PbNbO3 (Pm-3m) was studied in MACE-MPA-0 (machine-learned potential), where its atomic volume equals 14.0 Å³/atom.
ordered ZnS0.5Se0.5 (P3m1) (biaxially strained by +2.25% in the (0001) plane) was studied in LAK, where its atomic volume equals 22.8 Å³/atom.
ScInO3 (R3m) was studied in GGA-PBE, where its atomic volume equals 13.3 Å³/atom.
Within PET-MAD-S 1.6 (machine-learned potential), SrC2N2Se2 (C2/c) is found to have an atomic volume of 20.8 Å³/atom.
AlInZnO4 (Imma) was studied in r²SCAN, where its atomic volume equals 11.1 Å³/atom.
Within rev-vdW-DF2, Zr2Sn2S5Se3 (Pm) is found to have an atomic volume of 24.2 Å³/atom.
SnAlCu6 (Pmm2) was studied in SevenNet-l3i5 (machine-learned potential), where its atomic volume equals 13.4 Å³/atom.
layered MnLi2O3 was studied in PET-OMat-S (machine-learned potential), where its atomic volume equals 8.6 Å³/atom. Experimentally, it has a volume of 8.24 Å³/atom (diffraction).